DFT results

According to r²SCAN+rVV10, ZrIBr [P-3m1, no. 164] has a volume of 27.8 Å³/atom.

At the DFT-PBE level, NbNiB2 [Pnma] shows a volume of 10.1 Å³/atom.

According to DFT-r2SCAN, Pb₂Fe₅O₁₀ [C2/m, no. 12] has a volume of 12.0 Å³/atom.

At the r²SCAN+D4 level, ordered NbTeI₀.₇₅Cl₂.₂₅ [P1, no. 1] shows a volume of 29.9 Å³/atom.

According to DFT-r2SCAN, h-W₂N₃ has a volume of 11.5 Å³/atom.

According to DFT-r2SCAN, SrAl2H2 [P-3m1] has a volume of 16.9 Å³/atom. In experiments on it, the volume is 16.75 Å³/atom (diffraction).

At the DFT-HSE06 level, NaMgP [P6₃/mmc, no. 194] shows a volume of 21.1 Å³/atom.

According to r²SCAN+rVV10, MgIn₂Te₄ [I-42m, no. 121] has a volume of 35.2 Å³/atom.

According to DFT-r2SCAN, Cs2Fe2O3Se [Pma2] has a volume of 22.4 Å³/atom.

At the DFT-PBE level, ScPdSn [P-62c] shows a volume of 19.8 Å³/atom.

At the DFT-r2SCAN level, Lu₂ScTl₃ [P4/mmm, no. 123] shows a volume of 24.5 Å³/atom.

At the DFT-r2SCAN level, PdSnF₈ [C2, no. 5] shows a volume of 12.8 Å³/atom.

At the DFT-r2SCAN level, Li₄Ni₃AlO₈ [C2/m, no. 12] shows a volume of 8.2 Å³/atom.

At the DFT-r2SCAN level, Rh₉Cu [R-3m, no. 166] shows a volume of 13.6 Å³/atom.

At the DFT-r2SCAN level, layered perovskite Sr₂RuO₄ [I4/mmm, no. 139] shows a volume of 13.7 Å³/atom. Experiment gives Sr2RuO4 (I4/mmm) a volume of 13.56 Å³/atom (diffraction).

According to DFT-PBE, LaZr6S8 [R-3] has a volume of 22.6 Å³/atom.

According to r²SCAN+D4, Li₄BiSe₂I₃ [P-3m1, no. 164] has a volume of 26.4 Å³/atom.

According to DFT-PBE, NaSrYI₆ [P-31c, no. 163] has a volume of 45.0 Å³/atom.

According to r²SCAN+rVV10, Cs3FeS5 [C2/m] has a volume of 32.4 Å³/atom.

At the DFT-HSE06 level, Cs2HgPdCl6 [I4/mmm] shows a volume of 31.9 Å³/atom. When it is measured, the volume is 30.03 Å³/atom (diffraction).

At the DFT-PBE level, NiSe [R3m, no. 160] shows a volume of 16.1 Å³/atom. Measurements on NiSe (P63/mmc) find a volume of 15.51 Å³/atom (diffraction).

At the DFT-PBE level, MnCl₃ [Fddd, no. 70] shows a volume of 26.0 Å³/atom.

According to r²SCAN+U, K₂NiCoF₆ [P4/mmm, no. 123] has a volume of 13.1 Å³/atom.

According to DFT-r2SCAN, Gd₂InGe₂ [P4/mbm, no. 127] has a volume of 23.3 Å³/atom. Experimentally, it has a volume of 22.78 Å³/atom (120 K, diffraction).

According to DFT-r2SCAN, KAu4Ga [Cmcm] has a volume of 22.5 Å³/atom.

At the DFT-HSE06 level, Ac2ZnZrO6 [C2/m] shows a volume of 13.9 Å³/atom.

At the DFT-r2SCAN level, SrIn4 [C2/m] shows a volume of 29.2 Å³/atom.

At the r²SCAN+rVV10 level, ordered BiI₁.₅Cl₁.₅ [C2/c, no. 15] shows a volume of 37.8 Å³/atom.

At the r²SCAN+rVV10 level, NaV₂F₆ [P-31m, no. 162] shows a volume of 12.5 Å³/atom.

At the r²SCAN+rVV10 level, Li₂AgBi [F-43m, no. 216] shows a volume of 19.3 Å³/atom. In experiments on Li2AgBi (F-43m), the volume is 19.10 Å³/atom (diffraction).

According to DFT-r2SCAN, anticotunnite Li₂S has a volume of 14.4 Å³/atom. Measurements on Li2S (Fm-3m) find a volume of 15.62 Å³/atom (diffraction).

At the DFT-r2SCAN level, ZrFe₂P₂ [Pnma, no. 62] shows a volume of 12.6 Å³/atom.